DFT results

Q: What does optB88-vdW give for CaIrGeSn (Cmc21) (at 2 GPa)?
A: The calculated bandgap is 0.00 eV.

Task: estimate the WC result for C2 N2 Nb1 Ti3 (#166) (at 9 GPa).
Answer: calculated bandgap 0.00 eV

Q: What does MGGAC give for C1 Mo2 P2 Sr2 (#12) (+2% biaxial strain in the (100) plane, other dimensions held)?
A: The calculated bandgap is 0.00 eV.

Q: What does r²SCAN+rVV10 give for Ge2 Sb4 Se1 Te7 (#6) (+1.12% shear strain between [010] and [001])?
A: The calculated bandgap is 0.28 eV.

Task: estimate the HSE06+D3(BJ) result for Hf5 S6 Te4 (#156) (+1.5% biaxial strain in the (0001) plane).
Answer: calculated bandgap 0.37 eV

Q: What does DFT-LDA give for C8H10 (#61)?
A: The calculated bandgap is 5.24 eV.

Task: estimate the DFT (PBEsol) result for Hg1 I2 Mn1 (#12) (remark: doubtful).
Answer: calculated bandgap 1.11 eV

Task: estimate the PBE0 result for Be1 Se2 (#58) (at 6 GPa).
Answer: calculated bandgap 1.55 eV

In the lab, Ag3PS4 (Pmn21) shows a band gap of 2.43 eV (powder, diffuse reflectance).
Task: estimate the evGW@r²SCAN result for Ag3PS4 (silver tetrathiophosphate) (#121).
Answer: calculated bandgap 2.41 eV

Q: What does DFT (PBEsol) give for La3NbSb5 (P63/mcm)?
A: The calculated bandgap is 0.00 eV.

Task: estimate the optB88-vdW result for Cu2 Hg1 S2 Se1 Si1 Te1 (#1) (-4.5% biaxial strain in the (001) plane, other dimensions held).
Answer: calculated bandgap 0.77 eV

Q: What does WC give for Ni1 Si2 Ti1 Y2 (#115)?
A: The calculated bandgap is 0.00 eV.

Task: estimate the PBEsol+D3(BJ) result for CTe2 (carbon ditelluride) (#136).
Answer: calculated bandgap 0.00 eV

Q: What does HSE06+D3(BJ) give for S2 Se4 Ti3 (#156)?
A: The calculated bandgap is 0.00 eV.

Task: estimate the DD-RSH-CAM result for K2 Mn1 O8 Pb1 V2 (#164).
Answer: calculated bandgap 6.02 eV

As measured, S (orthorhombic, Fddd) has a band gap of 2.6 eV.
Task: estimate the PBEsol+D3 result for S (sulphur) (#15).
Answer: calculated bandgap 2.07 eV